formula  space group  system  observed  functional  remark  result
chalcopyrite silver gallium diselenide  -  -  formation enthalpy -239.4 kJ/mol (298 K, EMF)  PBE  -  enthalpy of formation -0.5 eV atom⁻¹
Ge4SnC3  P3m1  +1.5% biaxial strain in the (0001) plane, other dimensions held  -  PBE  -  near-Fermi-level density of states (DOS, window half-width ≈ 0.2 eV) 0.211 states/eV per atom; strain energy per atom 4.801 meV per atom; average in-plane stress (σ<sub>xx</sub> + σ<sub>yy</sub>)/2 (tensile > 0) 3.232 GPa
orthorhombic barium diiodide  No. 62  -  a = 8.922, b = 5.304, c = 10.695 Å (quoted from Brackett et al., on the paper's own axes), density 5.15 g/cm³ (orthorhombic, 298 K)  PBE  -  unit-cell parameter a 8.990 angstrom; b lattice parameter 5.443 angstrom; cell length c 10.87 angstrom; ρ<sub>calc</sub> 4.885 g cm⁻³; mean nearest-neighbor separation 3.552 angstrom; shortest center-to-vertex distance in the I coordination polyhedron 3.534 angstrom
tetragonal potassium hexabromostannate(IV)  No. 128  (001) in-plane biaxial strain of +1.2%  -  MACE-MPA-0 (machine-learned potential)  -  strain energy per atom 0.465 meV per atom; average in-plane stress (σ<sub>xx</sub> + σ<sub>yy</sub>)/2 (tensile > 0) 0.168 GPa
Cl<sub>4</sub>CoLi<sub>2</sub>  No. 65  (001) in-plane biaxial strain of -4.5%  unstrained Cl4CoLi2 (Cmmm): ordered moment 2.1 μB (for Co, 1.5 K, zero-field neutron powder diffraction)  PBEsol  -  largest local spin magnetic moment μ<sub>spin</sub> 2.436 μB
cubic antiperovskite ClNa<sub>3</sub>O  -  (001) in-plane biaxial strain of +1%  -  PBE  -  direction-averaged optical dielectric constant 2.880; direction-averaged n(0) 1.697; birefringence (n<sub>e</sub> − n<sub>o</sub>) -0.003
NbOCl3  P42/mnm  at 1.5 GPa  -  rev-vdW-DF2  -  CBM effective mass 1.05 m0
MoSSe  No. 186  (0001)-plane biaxial strain: +2.25%, cell clamped out of plane  -  HSE06@PBE  -  calculated minimum direct band gap 1.827 eV
Fe2CoPd  P4/mmm  -4.5% biaxial strain in the (001) plane  -  EAM (force field)  without LO-TO splitting  highest optical phonon frequency at Γ 289 cm-1
InP  P63mc  at 10 GPa  InP (P63mc): a = 4.142, c = 6.801 Å (nanostructure, X-ray diffraction); InP (zincblende, F-43m) at ambient pressure: density 4.783 g/cm³  LDA  -  unit-cell parameter a 3.962 angstrom; cell length c 6.534 angstrom; ρ<sub>calc</sub> 5.452 g cm⁻³; mean nearest-neighbor separation 2.433 angstrom; average In-site bond length (4 nearest neighbors) 2.434 angstrom
aluminum orthophosphate  No. 82  +2.4% strain along the [110] axis, no transverse cell relaxation  -  revPBE  -  CBM effective mass 0.58 m0
cubic perovskite potassium bismuthate  -  P = 2 GPa  -  LDA  -  DOS at E<sub>F</sub> 0.455 states/eV per atom